| Formula | Space group | System | Theory | Remark | Result | measured |
|---|---|---|---|---|---|---|
| OsSi | No. 146 | under +1% of biaxial strain in the (111) plane | DFT-PBEsol | - | computed maximum gap around the Fermi energy 0.504 eV; computed ε(lowest unoccupied) − ε(highest occupied) 0.504 eV | unstrained OsSi (cubic, P213): band gap 0.34 eV |
| hexagonal-diamond Ge | P63/mmc | (11-20) surface, 8.0 Å film, hydrogen-capped | HSEsol | - | electron affinity (EA) 3.06 eV | - |
| WC-type MoN | - | (11-20) slab, 10.0 Å film | rev-vdW-DF2 | - | γ<sub>surf</sub> 2.36 J m⁻² | - |
| AlSb | - | isolated sheet | DFT-PBEsol | - | work function φ 4.11 eV | - |
| Ru2Ni3Si10 | Immm | - | DFT (r2SCAN) | - | volume 13.7 Å3/atom | - |
| LuYO<sub>3</sub> | No. 161 | - | DFT-PBE | - | length of lattice vector a 5.718 Å; lattice constant c 14.98 Å; ρ<sub>calc</sub> 7.329 g/cm3; mean nearest-neighbor separation 2.196 Å | - |
| Al<sub>2</sub>HgS<sub>4</sub> | No. 141 | point defect Tl<sub>Hg</sub>, 1 in 4 | DFT-PBE | - | computed ε(lowest unoccupied) − ε(highest occupied) 0.000 eV | - |
| Al<sub>4</sub>GaP<sub>5</sub> | No. 44 | - | DFT-PBE | - | orientationally averaged effective hole mass (harmonic average) 0.319 m_e | - |
| BN | P-6m2 | neutral B interstitial, 36-atom cell, B-rich | SevenNet-l3i5 (machine-learned potential) | doubtful: it includes the strain energy of another functional's geometry | defect formation energy 4.59 eV | - |
| MgO | Fm-3m | - | hybrid DFT (HSE06) | - | computed maximum gap around the Fermi energy 6.480 eV; computed ε(lowest unoccupied) − ε(highest occupied) 6.480 eV | band gap 7.8 eV (rock-salt, approximate) |
| RhIrO4 | Cmmm | (100) surface, 9.6 Å film | SevenNet-0 (machine-learned potential) | - | γ<sub>surf</sub> 1.04 J m⁻² | - |
| Ta<sub>2</sub>Ba<sub>3</sub>O<sub>8</sub> | No. 166 | - | DFT-PBEsol | doubtful | orientationally averaged effective hole mass (harmonic average) 2.453 m_e | - |
| PbCaTe<sub>2</sub> | No. 123 | point defect V<sub>Te</sub><sup>×</sup> (next to 4 Ca and 2 Pb), 32-atom cell | hybrid DFT (HSE06) | doubtful | computed maximum gap around the Fermi energy 0.800 eV | - |
| LaLuTaNbO8 | P2 | - | TPSS | doubtful: it includes the strain energy of another functional's geometry | formation energy referenced to the P2 phases of Lu<sub>2</sub>TaNbO<sub>8</sub> and La<sub>2</sub>TaNbO<sub>8</sub> 19.36 meV per atom | - |
| NiPdGe | No. 129 | (001) slab, 12.4 Å film | SevenNet-l3i5 (machine-learned potential) | - | γ<sub>surf</sub> 1.17 J m⁻² | - |
| Al<sub>3</sub>N<sub>2</sub>P | No. 44 | (100) slab, 5.0 Å film | DFT-PBE | - | γ<sub>surf</sub> 1.32 J m⁻² | - |
| WV<sub>2</sub>Ge<sub>6</sub> | No. 21 | (001) slab, 6.6 Å film | DFT-PBE | - | γ<sub>surf</sub> 1.44 J m⁻² | - |
| TiTaO4 | Cmmm | (010) surface, 6.7 Å film | r2SCAN+rVV10 | doubtful: it includes the strain energy of another functional's geometry | γ<sub>surf</sub> 0.79 J m⁻² | - |
| NiCoSi<sub>2</sub> | No. 25 | (110) slab, 6.5 Å film | DFT-PBEsol | - | γ<sub>surf</sub> 1.51 J m⁻² | - |
| SiC | No. 194 | (10-10) slab, 9.9 Å film | DFT-PBE | - | DOS within ~0.2 eV of E<sub>F</sub> 0.415 states/eV per atom | - |
| C | No. 166 | isolated sheet, 2 layers | DFT-PBEsol | doubtful | work function φ 4.33 eV | C (graphene monolayer, P63/mmc): work function 4.4 eV (monolayer, UPS) |
| GeSb<sub>2</sub>Se<sub>4</sub> | No. 166 | under +1.5% of biaxial strain in the (0001) plane (on the ordered crystal's own axes) | DFT-PBEsol | - | length of lattice vector a 3.913 Å; lattice constant c 37.35 Å | - |
| Bi2Te3 | R-3m | sheet, 1 layer | hybrid DFT (HSE06) | - | computed VBM–CBM gap 1.52 eV | Bi2Te3 (R-3m): band gap 0.1 eV (film, 2 layers, Scanning tunnelling spectroscopy) |
| rock-salt InN | Fm-3m | (001) surface, 9.3 Å film | optB88-vdW | - | γ<sub>surf</sub> 1.01 J m⁻² | - |
| Pt2GeSi | Pmn21 | - | DFT-PBE | - | volume 16.1 Å3/atom | - |
| ThCoSi3 | I4mm | Al substituting for Si (5-fold site), 1 in 15 | r2SCAN+SOC | - | DOS within ~0.4 eV of E<sub>F</sub> 0.355 states/eV per atom | - |
| PdPtSi | No. 119 | point defect V<sub>Pt</sub><sup>×</sup>, 24-atom cell | DFT-PBE | - | DOS within ~0.4 eV of E<sub>F</sub> 0.407 states/eV per atom | - |
| AlScN<sub>2</sub> | No. 156 | (11-20) slab, 10.0 Å film | DFT-PBE | - | electron affinity (EA) 2.09 eV | - |
| TaLaBa<sub>2</sub>O<sub>6</sub> | No. 148 | point defect N<sub>O</sub>, 16.7% N | HSE06@PBE | - | computed maximum gap around the Fermi energy 1.900 eV; computed ε(lowest unoccupied) − ε(highest occupied) 1.254 eV; M<sub>tot</sub> per cell 1 Bohr magnetons; max. atomic spin moment m<sub>s</sub> 0.266 Bohr magnetons | - |
| InAlFe<sub>6</sub>C<sub>2</sub> | No. 225 | - | AM05 | - | magnetic moment per atom 0.62 μB/atom | - |
| TiNb2N3 | P21/m | Bi substituting for Ti, 1 in 4 | DFT (r2SCAN) | - | DOS within ~0.4 eV of E<sub>F</sub> 0.330 states/eV per atom | - |
| Ag2Ga | P-62m | (10-10) surface, 6.8 Å film | DFT-PBE | - | work function φ 4.47 eV | - |